Calculated properties

compound  space group  system  method  remark  result  observed
BaBe₂Si₂O₇(1 1 0) surface  Pmn2₁, orthorhombic  -  DFT-r2SCAN  -  specific surface energy 0.9 J/m^2  -
RbLaO₂  R-3m, rhombohedral  -  DFT-r2SCAN  -  self-trapped hole (STH) binding energy 0.48 eV; hole polaron level above the VBM 1.81 eV  -
Sr₃Ir₄Sn₄  I-43m, cubic  -  r2SCAN+rVV10  -  mass density 9.48 g/cm³; signed distance to the hull of all other phases (positive above) -25 meV atom⁻¹; crystal binding energy relative to isolated atoms 5.13 eV atom⁻¹; density of states at the Fermi energy 0.69 per eV per atom  -
Li₃AgTe₂  Ia-3, cubic  interstitial hydrogen atom (Hᵢ)  r2SCAN, against HSE06's band edges  -  depth of the defect's deepest level from the nearer band edge 1.09 eV; donor energy level below the bottom of the conduction band 1.55 eV; acceptor ionization energy 1.09 eV  -
high-k/metal gate stack of TiC over 1.8 nm HfO₂ over 0.7 nm SiO₂ with 1 N incorporated in the oxygen plane and 4 Hf in the contact plane  -  -  Ours   (PBE)  -  threshold voltage -0.388 V; channel sheet carrier density 17.9 10¹²/cm²; effective work function 3.82 eV; interface separation work (W_sep) 4.91 J/m^2  -
sulvanite Cu₃NbSe₄  -  -  DFT-HSE06  -  computed band gap 2.2 eV  band gap 2.14 eV (powder, optical absorption)
rock-salt SrPo  -  -  r2SCAN+rVV10  -  mean atomic volume 40 A^3/atom  volume 39.23 Å³/atom (diffraction)
NaBaAs  P4/nmm  -  r2SCAN+rVV10  -  total magnetic moment per atom 0.0 μ_B/atom  -
rhombohedral CsGeCl₃  -  gap: HSE06, wavelength: 589, thickness: 500  r2SCAN+rVV10 with independent particles and HSE06's gap  -  independent-particle electronic dielectric constant 4.04  -
fluorite-type SrCl2  Fm-3m  -  DFT-r2SCAN  -  formation energy per atom -2.9 eV atom⁻¹  formation enthalpy -829 kJ/mol (298 K)
Na-doped CuInS₂ (10^15 cm⁻³) grown at 925 °C with an anion share of 1 and a Cu share of 1  -  -  VASP (PBEsol)  -  log₁₀ of the hole density in cm⁻³ 20.68; log₁₀ of the charge carried by compensating defects in e per cm³ 18.32; dopant supersaturation -0.920 eV  -
Li2EuS2  P-3m1  -  DFT-r2SCAN  -  mean atomic volume 20 A^3/atom  -
YNiCu  Imm2, orthorhombic  -  DFT-r2SCAN  -  computed band gap 0.0 eV  -
CdInBr₃  Pnma, orthorhombic  -  r2SCAN+rVV10  -  hole polaron level above the VBM 1.30 eV; self-trapped hole (STH) binding energy 0.37 eV  -
Tb₅Ni₂Te₂  Cmcm, orthorhombic  -  DFT-r2SCAN  4f moments left out; the magnetic order is undecided  total magnetic moment per atom 0.1 μ_B/atom  -
Zn-doped CuGaSe₂ (10^20.7 cm⁻³) grown at 950 °C with an anion share of 1 and a Cu share of 1  -  -  HSE (33% exact exchange)  -  acceptor level E_A 0.0408 eV  -
TlCu₂S₂  I4/mmm, tetragonal  -  DFT-PBE  -  total magnetic moment per atom 0.0 μ_B/atom  -
Be–O defect in a layer of Ga₁₇In₁₉N₃₆ of thickness 10 nm  -  -  VASP (HSE06 on PBE+U geometries)  -  defect level above the VBM 0.1730 eV  -
cubic antiperovskite Mg₃AsN  -  -  DFT-r2SCAN  -  mean atomic volume 15 A^3/atom  -
LaLuSeS₂  Pnma, orthorhombic  -  DFT-r2SCAN  -  mean atomic volume 25 A^3/atom  -
RhIn₂(0 1 1) surface  Fddd, orthorhombic  -  DFT-r2SCAN  -  specific surface energy 0.9 J/m^2  -
Sr₃H₂(BH₄)₂F₂  P-1, triclinic  site: Sr1  a calculation of Ce³⁺'s light (PBEsol ΔSCF and a learned potential's force constants)  -  spectral width of each of the two Ce³⁺ luminescence bands at room temperature 392 meV  -
TlBiO₂  C2/c, monoclinic  -  r2SCAN+rVV10  -  formation energy per atom -1.1 eV atom⁻¹  -
BaS₂  C2/c, monoclinic  -  r2SCAN+rVV10  -  mean atomic volume 29 A^3/atom  volume 29.04 Å³/atom (diffraction)